Computed values

Task: estimate the HSE06 result for AlN in F-43m.
Answer: calculated width of the largest electronic gap close to EF 4.529 eV and calculated E_gap (HOMO-LUMO) 4.529 eV
When AlN (F-43m) is measured, the band gap is 5.4 eV (zincblende, 0 K).

Task: estimate the PBE+D3 result for a neutral vacant Zn site in wurtzite ZnTe in P63mc, no. 186 (36-atom simulation cell).
Answer: calculated width of the largest electronic gap close to EF 1.310 eV and calculated E_gap (HOMO-LUMO) 0.000 eV
In the lab, ZnTe (P63mc) shows a band gap of 2.3 eV (nanostructure, micro-photoluminescence of single nanowires at room temperature).

Task: estimate the PBE0@PBE result for M'-type YTaO4.
Answer: calculated width of the largest electronic gap close to EF 6.697 eV and calculated E_gap (HOMO-LUMO) 6.697 eV
As measured, it has an optical gap of 5.1 eV (at an unstated temperature, from absorption and luminescence, on a powder).

Q: What does LDA give for a neutral In interstitial in In4Ga3AlN8 in P3m1 (48-atom cell) (remark: doubtful: the cell, or its vacuum, may be too small for this result)?
A: The calculated width of the largest electronic gap close to EF is 0.268 eV and the calculated E_gap (HOMO-LUMO) is 0.000 eV.

Q: What does r2SCAN give for a neutral Sn-on-Si antisite in SnSi4C5 in I-4 (30-atom cell)?
A: The calculated width of the largest electronic gap close to EF is 1.916 eV and the calculated E_gap (HOMO-LUMO) is 1.916 eV.

Task: estimate the PBE0@PBE result for monoclinic MgSnO2 in Pm, no. 6.
Answer: calculated width of the largest electronic gap close to EF 3.477 eV and calculated E_gap (HOMO-LUMO) 3.477 eV

Q: What does PBE give for a substitutional Si impurity at the Bi site (site 2 of 2) in monoclinic Bi2VAsO8 in C2, no. 5 (substitution level 1/4)?
A: The calculated width of the largest electronic gap close to EF is 1.400 eV and the calculated E_gap (HOMO-LUMO) is 0.000 eV.

Q: What does LDA give for a substitutional F impurity at the O site (next to 4 Ge) in tetragonal SnGeO2 in P4/nmm, no. 129 (substitution level 1/16)?
A: The calculated width of the largest electronic gap close to EF is 0.807 eV and the calculated E_gap (HOMO-LUMO) is 0.000 eV.